Within r2SCAN, trinickel boride (Pnma, #62) is found to have an a-axis length of 5.141 angstrom, a b lattice parameter of 6.560 angstrom and a length of lattice vector c of 4.339 angstrom. Experimentally, it has a = 5.222, b = 6.617, c = 4.392 Å (293 K, diffraction, on the paper's own axes). schafarzikite (FeSb₂O₄) was studied in HSE06+D3 (remark: D3 may have made this false; in its own antiferromagnetic order), where its net magnetization equals 0.0 μB per atom. Within revPBE, Tl₃TaS₄ (I4̄3m, #217) is found to have a calculated band gap of 2.6 eV. In experiments on Tl3TaS4 (I-43m), the band gap is 2.7 eV (optical absorption edge). cesium tin triiodide (Pnma, #62) was studied in LAK (remark: it relaxed far from the starting structure), where its a-axis length equals 9.094 angstrom, its b lattice parameter equals 12.553 angstrom and its length of lattice vector c equals 8.539 angstrom. In the lab, it shows a = 10.35, b = 4.763, c = 17.684 Å (300 K, X-ray diffraction, on the paper's own axes). Within r2SCAN+D4, TiAl3-type VPt₃ is found to have a volume of 15 Å³ per atom. As measured, VPt3 (I4/mmm) has a volume of 14.58 Å³/atom (diffraction). NbS₂Cl₂ (C2/m, #12) (r2SCAN+rVV10 optimized structure) was studied in r2SCAN+rVV10 with independent particles and HSE06's gap, where absorption reaches 1 per μm, where its calculated E_g (optical) equals 2.88 eV. Experimentally, NbS2Cl2 (C2/m) has a band gap of 1.89 eV (single crystal, 298 K, indirect, optical absorption). Within DD-RSH-CAM with spin-orbit coupling, RbCuZrS₃ (Cmcm, #63) (geometry: r2SCAN) is found to have a calculated band gap of 1.9 eV. When it is measured, the band gap is 1.44 eV (diffuse reflectance). Within OFR2, HgF2 (Fm-3m) is found to have an a-axis length of 5.530 angstrom. In the lab, it shows a = 5.54 Å (fluorite type).